Benchmark for Pb8Y6OF32 (R-3)

Volume. Calculations give 14.64 Å³/atom with DFT-r2SCAN. In the lab it is 14.33 Å³/atom (diffraction).